{"compound": "TaRuN2", "space_group": "P321", "method": "r²SCAN", "near-Fermi-level density of states (DOS, window half-width ≈ 0.4 eV) [states/eV per atom]": 0.504}
{"compound": "BaMnSO", "space_group": "#11", "system": "+2% (010) biaxial strain", "method": "HSE", "longest Mn–X distance (X = first-shell neighbor) [Å]": 1.986, "out-of-plane strain normal to (010) [%]": -0.660}
{"compound": "Sc6Au4AlIn", "space_group": "I4/mmm", "method": "HSE", "near-Fermi-level density of states (DOS, window half-width ≈ 0.4 eV) [states/eV per atom]": 0.454}
{"compound": "omega-phase niobium", "system": "uniaxial strain ε = +3% along [1-100]", "method": "HSEsol", "near-Fermi-level density of states (DOS, window half-width ≈ 0.2 eV) [states/eV per atom]": 0.829, "average Fermi velocity [10⁵ m/s]": 5.463, "strain energy [meV atom⁻¹]": 9.550, "uniaxial stress (+ tensile, − compressive) [GPa]": 5.847}
{"compound": "ordered Ag2CdSiSe0.5S3.5", "space_group": "#6", "method": "MS-PBEl", "calculated band gap [eV]": 1.29}
{"compound": "Cs2CaClI3", "space_group": "#71", "method": "GGA-PBEsol", "volume [Å^3/atom]": 44.4}
{"compound": "LaCo3Pd2", "space_group": "#65", "method": "r²SCAN", "near-Fermi-level density of states (DOS, window half-width ≈ 0.2 eV) [states/eV per atom]": 0.856, "spin polarization ratio near the Fermi energy [%]": -67.74, "maximum site-projected spin moment [Bohr magnetons]": 1.889}
{"compound": "B20 nickel monosilicide", "system": "uniaxial strain ε = +1.2% along [111]", "observed": "unstrained NiSi (Pnma): volume = 12.09 Å³/atom (diffraction)", "method": "r²SCAN", "volume [Å^3/atom]": 11.2}
{"compound": "CsRbThPbS4", "space_group": "#10", "method": "r²SCAN", "mean high-frequency relative permittivity": 5.041, "zero-frequency electronic refractive index (directional average)": 2.245}
{"compound": "MnNi4Ga3", "space_group": "R-3m", "method": "GGA-PBEsol", "volume [Å^3/atom]": 11.8}
{"compound": "KHI2", "space_group": "#140", "method": "r²SCAN", "volume [Å^3/atom]": 35.0}
{"compound": "CaIr2SiP", "space_group": "#107", "method": "LDA", "near-Fermi-level density of states (DOS, window half-width ≈ 0.2 eV) [states/eV per atom]": 0.317}
{"compound": "Ga7AlN5As3", "space_group": "#156", "system": "-4.5% (0001) biaxial strain", "method": "SOGGA", "volume [Å^3/atom]": 13.9}
{"compound": "Sr2FeO2F2", "space_group": "I4/mmm", "method": "HSE", "lowest ω_opt(Γ) (< 0 if imaginary) [1/cm]": 118.9}
{"compound": "Sr3ZnO4", "space_group": "Cmmm", "method": "r²SCAN", "formation energy [eV/atom]": -2.49}
{"compound": "Nb2Pd", "space_group": "Fmmm", "method": "r²SCAN", "longest Nb–X distance (X = first-shell neighbor) [Å]": 3.130}